{"compound": "AgKF6", "space_group": "R-3m", "system": "at 1.5 GPa", "method": "hybrid DFT (HSE06)", "calculated band gap [eV]": 3.35}
{"compound": "Bi2YLaO4Se2", "space_group": "Amm2", "method": "HISS", "calculated band gap [eV]": 2.39}
{"compound": "Ga2ZnLa", "space_group": "R-3m", "system": "on the lattice of LaAuGa2", "method": "hybrid DFT (HSE06)", "calculated band gap [eV]": 0.00}
{"compound": "BeHgMgS3", "space_group": "Imm2", "system": "-3% biaxial strain in the (001) plane", "method": "hybrid DFT (HSE06)", "calculated band gap [eV]": 2.54}
{"compound": "Au4V", "space_group": "I4/mmm", "system": "-1.5% biaxial strain in the (001) plane", "method": "HSE03", "calculated band gap [eV]": 0.00}
{"compound": "InTlBi2", "space_group": "I-42d", "method": "HSEsol", "calculated band gap [eV]": 0.00}
{"compound": "MgAgCu", "space_group": "P4/nmm", "method": "hybrid DFT (HSE06)", "calculated band gap [eV]": 0.00}
{"compound": "CaO2", "space_group": "Immm", "system": "-1.5% biaxial strain in the (100) plane", "method": "DSH", "calculated band gap [eV]": 6.37}
{"compound": "AuRb3C4N4", "space_group": "R3c", "method": "DFT (r2SCAN)", "calculated band gap [eV]": 4.68}
{"compound": "ordered PbSe0.75Te0.25", "space_group": "C2/m", "method": "hybrid DFT (HSE06)", "calculated band gap [eV]": 0.89}
{"compound": "Ca2LaO2", "space_group": "R-3m", "method": "HSE12", "calculated band gap [eV]": 0.00}
{"compound": "inverse perovskite SnCa3O", "system": "+0.75% biaxial strain in the (111) plane", "method": "DFT-PBEsol", "calculated band gap [eV]": 0.00}
{"compound": "WLiRbO4", "space_group": "I-4", "system": "-1.2% uniaxial strain along [001]", "method": "hybrid DFT (HSE06)", "calculated band gap [eV]": 6.41}
{"compound": "B3N2As", "space_group": "I-4m2", "system": "-1.2% uniaxial strain along [001]", "method": "DSH", "calculated band gap [eV]": 1.78}
{"compound": "Ti3W2Ta4", "space_group": "P-3m1", "method": "DFT (r2SCAN)", "calculated band gap [eV]": 0.00}
{"compound": "ZnK2Se2", "space_group": "Ibam", "experiment": "band gap = 3.4 eV (powder, diffuse reflectance)", "method": "hybrid DFT (HSE06)", "calculated band gap [eV]": 3.14}